Calculated properties

r2SCAN predicts that Au₂GaSc (No. 225) has a mean atomic volume of 18 Å³ per atom.
r2SCAN gives RaTe₂Zn (No. 119) a mean atomic volume of 34 Å³ per atom.
r2SCAN gives Cu₃LaMn₄O₁₂ (No. 2) a mass density of 6.29 g/cc, an E_compound − E_competing phases of 38 meV per atom, a cohesive energy (E_coh) of 5.00 eV atom⁻¹ and a DOS at the Fermi level of 0.19 per eV per atom.
PBEsol+U+V gives Cl₆MnNiRb₂ (No. 123) (element: Ni) an average Hubbard interaction ⟨U⟩ by the linear-response (LR) method of 6.84 eV, a linear-response inter-site V averaged over the ligands of 0.41 eV and a d-orbital contribution to the valence band maximum from PBEsol+U+V of 3 %.
r2SCAN predicts that C40 TiSi2 (P6222) has a net magnetization of 0.0 μ_B/atom.
r2SCAN predicts that F₆KNaNi₂ (No. 63) has a mean atomic volume of 12 Å³ per atom.
r2SCAN predicts that VO (C2/m) has a highest magnetic moment on any atom of 1.46 μ_B, a net magnetization of 0.00 T and an abs(P(EF)) of 0.0 %.
PBE predicts that H₃Ti₂ (No. 134) has a formation energy from the elements of -0.4 eV atom⁻¹. As measured, TiH1.5 (alloy, Fm-3m) has a formation enthalpy of -98.39 kJ/mol (reaction calorimetry with H2 gas at 323 K).
r²SCAN+U predicts that NaO₃V₂ (No. 1) has a formation energy from the elements of -2.2 eV atom⁻¹.
r2SCAN gives HNi₃Pt (No. 221) a highest magnetic moment on any atom of 0.60 μ_B, a net magnetization of 0.48 T, an abs(P(EF)) of 64 % and an E(lowest non-FM order) − E(FM) of 24 meV per magnetic atom.
HSE06 predicts that cadmium carbonate (CdCO₃) (No. 62) has a computed smallest direct gap of 4.16 eV.
r²SCAN+D4 predicts that C2HO2NS2 (P-1) has a mean atomic volume of 14 Å³ per atom.